r²SCAN run on tetragonal Ge2Na2Se6Zn (space group I4/mcm) finished: volume = 27 Å^3/atom; vs expt.: volume 25.62 Å³/atom (293 K, diffraction)
PET-OMATPES (a learned potential that was trained on r²SCAN), at its own relaxed structure and not DFT's run on rutile O2Sn finished: volume = 12 Å^3/atom; vs expt.: volume 11.92 Å³/atom (diffraction)
vdW-DF3-opt2 run on CdS4Sc2 thiospinel finished: formation energy from the elements = -1.7 eV/atom
HSE06+D3 run on tetragonal ScCu2 intermetallic (space group I4/mmm) finished: formation energy from the elements = -0.3 eV/atom
GGA-PBEsol run on monoclinic Br2LaS2Sb (space group P2_1/c) finished: calculated direct gap Eg^dir = 2.06 eV
r²SCANh run on LiYbW2O8 (space group P2/c) finished: volume = 12 Å^3/atom; vs expt.: volume 11.82 Å³/atom (diffraction)
r²SCAN+rVV10 run on hexagonal LuCo3B2 (lutetium cobalt boride) (space group P6/mmm) finished: lattice parameter a = 4.958 angstrom, lattice parameter c = 2.923 angstrom; vs expt.: a = 4.959, c = 3.035 Å (diffraction)
MS2 run on Ba2YGaTe5 (space group Cmc21) finished: volume = 36 Å^3/atom; vs expt.: volume 34.73 Å³/atom (153 K, diffraction)